When a slab cut parallel to the (110) plane of Ga-Co compound GaCo (about 12 Å thick, with Al for the outermost Ga) is calculated with LDA, the E_vac − E_F is 5.1 eV. When a (100) slab of monoclinic indium gallium telluride (In4GaTe5) in #12 (18.6 Å film) is calculated with PBEsol, the E_vac − E_F is 4.4 eV. We ran PBEsol on N at the C position in a sheet of YCI (25% N) (remark: doubtful) and found that its E_vac − E_F is 4.3 eV. When the C1b NiMnSb (110) surface (6.3 Å film) is calculated with PBE, the E_vac − E_F is 4.5 eV. When the orthorhombic W-Mo compound W5Mo2 (100) surface in #69 (7.9 Å film) is calculated with r2SCAN, the E_vac − E_F is 4.3 eV. When a (110) slab of tetragonal hafnium zirconium nitride (HfZrN2) in #123 (9.1 Å film) is calculated with PBE, the E_vac − E_F is 2.2 eV. When a (100) slab of orthorhombic iridium platinum silicide (IrPtSi2) in #31 (3.5 Å film) is calculated with WC, the E_vac − E_F is 4.7 eV. We ran PBE on the rhombohedral In2PAs (11-20) surface in #166 (7.8 Å film) and found that its E_vac − E_F is 4.7 eV. We ran PBEsol on a (0001) slab of hexagonal indium carbide (InC) in #194 (5.0 Å film) and found that its E_vac − E_F is 4.5 eV. When the rhombohedral GeSiCSn (11-20) surface in #160 (9.3 Å film) is calculated with BLYP, the E_vac − E_F is 4.1 eV. We ran RPBE on the monoclinic Ir-Co compound IrCo (001) surface in #12 (8.6 Å film) and found that its E_vac − E_F is 4.4 eV. When the B2 NiMn (110) surface (8.3 Å film) is calculated with vdW-DF-cx, the E_vac − E_F is 4.4 eV. Experiment gives Ti (P63/mmc) a work function of 4.3 eV. We ran PBEsol on the (11-20) surface of alpha-Ti in P63/mmc (7.2 Å film) and found that its E_vac − E_F is 3.3 eV. When the rhombohedral cadmium tin arsenide (11-20) surface in #166 (6.0 Å film) is calculated with r2SCAN, the E_vac − E_F is 4.6 eV. When a sheet of PdWO4 in Cmmm (1 layer) is calculated with LDA (remark: doubtful), the E_vac − E_F is 6.8 eV. When the cubic Ni-Cu-Al compound NiCu2Al (110) surface in #216 (8.1 Å film) is calculated with PBEsol, the E_vac − E_F is 4.9 eV. In experiments on Pd (Fm-3m), the work function is 5.12 eV (given as chemical potential of solid metal). When the (001) surface of Pd in Fm-3m (13.8 Å film) is calculated with PBEsol, the E_vac − E_F is 5.1 eV. We ran LDA on a freestanding sheet of monoclinic titanium tin selenide (TiSnSe4) in #10 (1 layer) and found that its E_vac − E_F is 6.0 eV. We ran PBE on the (11-20) surface of MoP in P-6m2 (4.9 Å film) and found that its E_vac − E_F is 4.7 eV. In the lab, the (111) surface of TiPt3 (Pm-3m) shows a work function of 5.02 eV (single crystal, (111) face, ultraviolet photoelectron spectroscopy). We ran optB88-vdW on the L12 TiPt3 (111) surface in #221 (6.8 Å film) and found that its E_vac − E_F is 5.4 eV. As measured, Mn (I-43m) has a work function of 3.8 eV (photoelectric). When the cubic manganese (001) surface in #225 (14.0 Å film) is calculated with r2SCAN (remark: doubtful), the E_vac − E_F is 4.7 eV. We ran PBE on a (10-10) slab of trigonal titanium niobium aluminum carbide (TiNbAlC) in #164 (8.0 Å film) and found that its E_vac − E_F is 3.9 eV. We ran PBE+D3(BJ) on a freestanding sheet of rhombohedral BVCGe in #160 (2 layers) (remark: doubtful) and found that its E_vac − E_F is 6.1 eV. We ran LDA on the B20 AuBe (001) surface (4.7 Å film) and found that its E_vac − E_F is 5.1 eV. When a (10-10) slab of hexagonal ruthenium boride (Ru2B3) in #194 (7.5 Å film) is calculated with PBEsol, the E_vac − E_F is 5.1 eV. We ran RPBE on the tetragonal Co-Cu compound CoCu2 (001) surface in #139 (5.6 Å film) and found that its E_vac − E_F is 4.5 eV. We ran LDA on a slab cut parallel to the (110) plane of Nb-Rh compound NbRh (about 8 Å thick) and found that its E_vac − E_F is 4.7 eV. When a (100) slab of orthorhombic vanadium tungsten nitride (VWN2) in #44 (8.5 Å film) is calculated with PBE, the E_vac − E_F is 4.5 eV. Measurements on Te (A8, P3121) find a work function of 4.76 eV (photoelectric). When the trigonal tellurium (10-11) surface in #154 (11.6 Å film) is calculated with LDA, the E_vac − E_F is 4.8 eV. We ran PBEsol on a (100) slab of tetragonal hafnium tantalum oxide (HfTa2O6) in #139 (3.5 Å film) and found that its E_vac − E_F is 3.2 eV. We ran PBEsol on the B20 manganese monosilicide (001) surface in #198 (8.9 Å film) and found that its E_vac − E_F is 4.4 eV. When a slab cut parallel to the (11-20) plane of hafnium selenide (HfSe) (about 9 Å thick, with Te for the outermost Se) is calculated with PBEsol, the E_vac − E_F is 3.7 eV.